Co$_{2}$Ge$_{3}$Se$_{4}$S$_{4}$ [No. 82] | DFT (r2SCAN) | atomic volume 23.3 A^3/atom
AgInTe2 [R-3m] | hybrid DFT (HSE06) | calculated electronic band gap 0.00 eV [expt.: AgInTe2 (chalcopyrite, I-42d): band gap 0.96 eV]
TmPtZn$_{4}$ [No. 194] | DFT (r2SCAN) | atomic volume 16.5 A^3/atom
MgF$_{2}$·4H$_{2}$O [No. 14] | r2SCAN+D3 | calculated density 1.76 g/cc | ΔE vs. competing phases 33 meV atom⁻¹
ScAl$_{3}$O$_{6}$ [No. 146] | DFT (r2SCAN) | modulus of rigidity 127 GPa | E-modulus 322 GPa
V$_{2}$MoO$_{6}$ [No. 136] | DFT (r2SCAN) | atomic volume 10.3 A^3/atom
MnCo$_{2}$Ga$_{2}$ [No. 164] | DFT (r2SCAN) | calculated density 7.53 g/cc | cohesive energy E$_{c}$ 3.76 eV atom⁻¹ | Fermi-level density of states 0.504 per eV per atom
Li3Co2Fe2O8 [C2/m] | PBE+U | largest local moment 3.89 μB | J$_{s}$ 0.00 T | energy of the lowest non-ferromagnetic order relative to the ferromagnetic state -28 meV per magnetic atom
Li$_{2}$Be(CO$_{3}$)$_{2}$ [No. 5] | PBE0 | formation energy per atom -1.95 eV atom⁻¹
NaLaNiO$_{4}$ [No. 129] | r2SCAN+rVV10 | atomic volume 12.1 A^3/atom
CoO(OH) [Pnma], no spin | r2SCAN+U | atomic volume 7.2 A^3/atom [expt.: CoO(OH) (P63/mmc): volume 7.77 Å³/atom (diffraction)]
Sr$_{4}$Ni$_{2}$Mn$_{2}$O$_{11}$ [No. 166] | DFT (r2SCAN) | largest local moment 1.60 μB | J$_{s}$ 0.00 T | energy of the lowest non-ferromagnetic order relative to the ferromagnetic state -105 meV per magnetic atom
Na$_{4}$CuCoS$_{4}$ [No. 23] | DFT (r2SCAN) | calculated density 2.87 g/cc | ΔE vs. competing phases 27 meV atom⁻¹ | cohesive energy E$_{c}$ 3.41 eV atom⁻¹
TlCdO2Cl [R-3m] | rev-vdW-DF2 | atomic volume 18.6 A^3/atom
Cs$_{2}$OsO$_{5}$ [No. 194], ISPIN = 1 | DFT (PBE) | formation energy per atom -1.41 eV atom⁻¹
CaTa3C4 [R-3m] | DFT (r2SCAN) | calculated electronic band gap 0.00 eV
ScW2B6 [R-3m] | DFT (PBE) | total magnetic moment per atom 0.00 μB/atom
KLaSi [No. 194] | DFT (r2SCAN) | formation energy per atom -0.32 eV atom⁻¹
MnFeSiO4 [Imma] | r2SCAN+U | calculated density 4.70 g/cc [expt.: MnFeSiO4 (olivine, Pnma): density 4.249 g/cm³ (298 K, X-ray diffraction)]
Na$_{3}$SbS$_{4}$ [No. 121] | hybrid DFT (HSE06) | atomic volume 28.9 A^3/atom [expt.: Na3SbS4 (P-421c): volume 23.39 Å³/atom (diffraction)]
Sr2FeRhO6 [P-6m2] | DFT (r2SCAN) | atomic volume 12.1 A^3/atom
BeCrO4 [I-4] | r2SCAN+U | total magnetic moment per atom 0.00 μB/atom
Tl$_{2}$Si$_{2}$S$_{5}$ [No. 82] | DFT (r2SCAN) | formation energy per atom -0.70 eV atom⁻¹
CaNiSi [Pnma] | DFT (PBE) | atomic volume 17.3 A^3/atom